Crystal  Symmetry  Case  Functional  Remark  Result  experiment
scandium monosilicide (ScSi)  No. 62  -  vdW-DF-cx  -  density of states N(E) averaged over approximately EF ± 0.2 eV 0.505 states/eV per atom  -
VSn₂Pt₂S₁₀  No. 164  on the lattice of VSn2Pt2Se10  r2SCAN+D3(BJ)  -  magnetization M 0.07 μB per atom  -
La₂V₂B₃  No. 12  -  r2SCAN  -  density of states N(E) averaged over approximately EF ± 0.2 eV 0.504 states/eV per atom  -
Ti₅Co₆Cu  No. 71  -  HSEsol  -  cell volume per atom 12.0 A^3/atom  -
HfSe2  R-3m  -  SevenNet-l3i5 (machine-learned potential)  doubtful: it includes the strain energy of another functional's geometry  formation enthalpy -1.34 eV per atom  -
BaSr₂Ca₃  No. 123  -1% biaxial strain in the (100) plane  r2SCAN  -  c-axis lattice parameter 13.43 Å; calculated density 2.344 g/cc; mean nearest-neighbour (NN) spacing 4.032 Å; minimum first-shell distance around Sr 4.009 Å; d_max from Sr to its first coordination shell 4.850 Å; out-of-plane strain ε⊥ for the (100) orientation 1.965 %  -
KNaMnH6  P4/nmm  -  DSH  -  computed Eg 4.78 eV  -
PtPd₃Ge₂  No. 187  -  PBEsol  -  cell volume per atom 14.8 A^3/atom  -
AgNaIn2Te4  I-42m  -  PET-OMat-S+D3(BJ) (machine-learned potential)  -  arithmetic mean of the Voigt and Reuss shear moduli 7.53 GPa; E_Hill 20.96 GPa; C11 37.87 GPa; C12 29.95 GPa; C13 28.10 GPa; C33 44.23 GPa  -
rock-salt strontia  No. 225  -  PBEsol  -  electron effective mass m* 0.50 m_0  electron mass = 0.77 m_e (polaron, Hall mobility)
SrSn2NiF8  P2/m  on the lattice of SrCo2NiF8  r2SCAN  -  mh* (harmonic average over directions) 1.192 m_0; largest single-site spin moment (m_max) 1.712 Bohr magnetons  -
MgAg₂SnS₄  No. 111  -  LDA  -  computed Eg 0.57 eV  -
In₃BSb₄  No. 123  -  PET-MAD-S 1.6 (machine-learned potential)  -  cell volume per atom 26.0 A^3/atom  -
W₂MoO₆  No. 162  -  r2SCAN  -  calculated density 9.572 g/cc; mean nearest-neighbour (NN) spacing 1.974 Å; a-axis length 4.802 Å; c-axis lattice parameter 4.861 Å; mean bond length between the W site and its 6 nearest neighbours 2.047 Å  -
Ti2FeN  R-3m  -  MACE-MPA-0 (machine-learned potential)  doubtful: it relaxed to a cell whose proportions differ from the given one's by over 8%; without LO-TO splitting  top zone-centre optical mode 414 cm^-1  -
UBiTe  No. 129  +2% biaxial strain in the (001) plane  HISS  -  magnetization M 0.98 μB per atom  unstrained UBiTe (P4/nmm): saturation moment per atom = 0.7333 μB (single crystal, along c, 2 K, VSM magnetisation against field)
LaGdH₂I₄  No. 12  -  PET-OMat-S+D3(BJ) (machine-learned potential)  -  cell volume per atom 27.5 A^3/atom  -
HfPt2Ni  I4/mmm  -  LDA  -  computed Eg 0.00 eV  -
GeSn₁₁  No. 157  +3% shear strain between [0001] and [1-100]  PBEsol  -  density of states N(E) averaged over approximately EF ± 0.4 eV 0.101 states/eV per atom; total energy per atom referenced to zero strain 1.747 meV/atom; shear stress τ 0.553 GPa  -
Ti₈Ir₃Cu₅  No. 99  -  PBEsol  -  density of states N(E) averaged over approximately EF ± 0.4 eV 0.885 states/eV per atom  -
CsKS  Pnma  -  HSE06  doubtful  mh* (harmonic average over directions) 1.838 m_0  -
Sn₂SiSe₃S  No. 9  -  MACE-MPA-0 (machine-learned potential)  -  formation enthalpy -0.42 eV per atom  -
Ta₅WMn₄  No. 123  at 3 GPa  r2SCAN+rVV10  -  cell volume per atom 14.4 A^3/atom  -
FeNi₉Zn₂  No. 123  -  PET-OMat-S (machine-learned potential)  -  min. optical phonon freq. at Γ (imag. as negative) 101.7 cm^-1  -